Computed values

Calculations on CsRbMg₂As₂ (P4mm, No. 99) with PBEsol yield a formation energy of -0.67 eV atom⁻¹.
Calculations on L12 ZrPt₃ (under biaxial strain of +1.5% in the (001) plane) with PBEsol yield a cell volume per atom of 16.2 Å³ per atom. In experiments on unstrained ZrPt3 (Pm-3m), the volume is 15.88 Å³/atom (diffraction).
With BEEF-vdW, we obtain for WMoSiGe3 (Cm) (-0.5% uniaxial strain along [100]) a theoretical band-gap energy of 0.00 eV.
Calculations on SrInSiH (P3m1, No. 156) with PBEsol (remark: without LO-TO splitting) yield a highest-frequency Γ mode without LO–TO splitting of 1005 cm-1.
With PET-OMat-S (machine-learned potential), we obtain for KAsF₆ (R3̄, No. 148) (-1.5% axial strain in the [0001] direction) an elastic strain energy of 0.326 meV atom⁻¹ and a σ_uniaxial (tensile > 0) of -0.470 GPa.
Calculations on SrNiZnGa (R3m, No. 160) (lattice parameters set to SrAgZnGa values) with revTPSS yield an electronic density of states near the Fermi level (within about 0.2 eV) of 0.603 states/eV per atom and a Fermi velocity averaged over the Fermi surface of 4.628 10⁵ m/s.
Calculations on Sc₂Se₃ (P2₁/m, No. 11) with PET-OMAD-S (machine-learned potential) yield a cell volume per atom of 23.7 Å³ per atom.
With PBEsol, we obtain for AgInTe2 (I-42d) (+1.5% uniaxial strain along [110]) a lowest Γ-point phonon frequency excluding acoustic modes (imaginary reported as negative) of 30.56 cm-1.
Calculations on HgZnTe₂ (P3m1, No. 156) with LC-ωPBE yield a theoretical band-gap energy of 5.09 eV.
Calculations on YSc₂InN₄ (Pmmm, No. 47) with HSE06 yield a theoretical band-gap energy of 1.72 eV.
Calculations on ZnAlSbS (R3m, No. 160) with r2SCAN yield a theoretical Eg (direct) of 0.222 eV.
With PET-OMat-S (machine-learned potential), we obtain for PbCdSn₂Sb₄ (I4̄, No. 82) (under biaxial strain of +1.6% in the (001) plane) an elastic strain energy of 1.748 meV atom⁻¹ and a mean in-plane stress σ∥ (positive = tensile) of 0.447 GPa.
Calculations on MgNb₂Ti (P4/mmm, No. 123) with HISS+SOC yield a lowest Γ-point phonon frequency excluding acoustic modes (imaginary reported as negative) of 94.77 cm-1.
With HSE06, we obtain for CrRh₂Sn (I4/mmm, No. 139) (+2% axial strain in the [110] direction) an electronic density of states near the Fermi level (within about 0.4 eV) of 0.341 states/eV per atom, a highest Gamma-point phonon wavenumber of the calculated cell of 253.0 cm-1, a largest single-site spin moment (m_max) of 3.534 μ_B, an elastic strain energy of 4.590 meV atom⁻¹ and a σ_uniaxial (tensile > 0) of 4.567 GPa.
Calculations on Al₃B₂As₅ (Imm2, No. 44) (under biaxial strain of +1.5% in the (100) plane) with r2SCAN yield an elastic strain energy of 5.956 meV atom⁻¹ and a mean in-plane stress σ∥ (positive = tensile) of 3.288 GPa.
Calculations on Fe₃Ga (Immm, No. 71) (+2% axial strain in the [010] direction) with LDA yield an electronic density of states near the Fermi level (within about 0.2 eV) of 1.157 states/eV per atom, a Fermi velocity averaged over the Fermi surface of 1.912 10⁵ m/s, a spin polarization near EF of -7.90 %, a largest single-site spin moment (m_max) of 1.815 μ_B, an elastic strain energy of 1.468 meV atom⁻¹ and a σ_uniaxial (tensile > 0) of 2.717 GPa. In experiments on unstrained Fe3Ga (Fm-3m), the ordered moment is 1.7 μB (for Fe).